Calculated properties

We ran hybrid DFT (HSE06) on HgGa4Bi4Te [R3m, #160] and found that its theoretical energy gap is 0.00 eV.

We ran HSE12s on A15 Ta3Sn (-3.6% biaxial strain in the (001) plane, other dimensions held) and found that its theoretical energy gap is 0.00 eV. Experimentally, unstrained Ta3Sn (A15, Pm-3n) has a band gap of 0 eV (a metal, no gap).

When WZ InP (+1.5% uniaxial strain along [1-100]) is calculated with GLLB-SC, the theoretical energy gap is 1.35 eV. Experiment gives InP (P63mc) a band gap of 1.42 eV (nanostructure, 300 K, photoluminescence).

We ran RS-DDH on zinc-blende AlAs [F-43m] (+1.5% shear strain between [001] and [110]) and found that its theoretical energy gap is 2.05 eV. In the lab, unstrained AlAs (F-43m) shows a band gap of 2.16 eV (approximate).

We ran hybrid DFT (HSE06) on In3As2Sb [P31m] and found that its theoretical energy gap is 0.00 eV.

We ran DFT-PBEsol on Ga2PAs [P3m1, #156] (+3.38% shear strain between [11-20] and [1-100]) and found that its theoretical energy gap is 0.62 eV. Experimentally, unstrained Ga2PAs (alloy, F-43m) has a band gap of 2.0 eV (300 K).

When In4AlN3Sb2 [Cm] is calculated with HSEsol+SOC, the theoretical energy gap is 0.00 eV.

When MgTaIr2 [Pmmm, #47] is calculated with hybrid DFT (HSE06), the theoretical energy gap is 0.00 eV.

When Ti2Ni2GeSi [R3m, #160] is calculated with HSE12s, the theoretical energy gap is 0.64 eV.

We ran hybrid DFT (HSE06) on Cd3Au3Ag2 [C2/m, #12] and found that its theoretical energy gap is 0.00 eV.

When MgAg2SnTe4 [I-4] is calculated with hybrid DFT (HSE06), the theoretical energy gap is 1.13 eV.

We ran hybrid DFT (HSE06) on Ca2ScAgO4 [P4/mmm, #123] and found that its theoretical energy gap is 3.31 eV.

When NaRbBi2O4 [C2, #5] is calculated with DFT-PBEsol, the theoretical energy gap is 1.93 eV.

We ran PBEsol+SOC on FeRh2In [R-3m] (remark: not the ground state) and found that its theoretical energy gap is 0.00 eV.

We ran HISS on Nb2AsP [Pmc2_1, #26] and found that its theoretical energy gap is 0.00 eV.

When ZnLa3O [Pm-3m, #221] (on the lattice of MgLa3O) is calculated with hybrid DFT (HSE06), the theoretical energy gap is 0.00 eV.

We ran hybrid DFT (HSE06) on BaCa3Se4 [P63/mmc] and found that its theoretical energy gap is 2.74 eV.

When In4GaAl3Sb8 [I-4m2, #119] is calculated with r2SCAN+D4, the theoretical energy gap is 0.47 eV.

We ran DFT-PBEsol on ZrTi3N2 [Imma, #74] and found that its theoretical energy gap is 0.00 eV.

When InGaSTe2 [Cc, #9] (-1% biaxial strain in the (001) plane) is calculated with hybrid DFT (HSE06), the theoretical energy gap is 2.11 eV.

We ran MS0 on Zr2P2O [C2/m, #12] and found that its theoretical energy gap is 0.00 eV.

When ZrSiO4 [I-4, #82] (on the lattice of TiSiO4) is calculated with hybrid DFT (HSE06), the theoretical energy gap is 6.66 eV. Measurements on unstrained ZrSiO4 (amorphous) find a band gap of 6.0 eV.

We ran DFT-PBEsol on HfZr3Ag8 [Immm, #71] (on the lattice of HfZr3Pd8) and found that its theoretical energy gap is 0.00 eV.

We ran HISS+SOC on antiperovskite Sr3PbO [Pm-3m, #221] (+2% biaxial strain in the (110) plane, other dimensions held) (remark: doubtful: the gap is so narrow that the bands may be crossed or inverted) and found that its theoretical energy gap is 0.04 eV.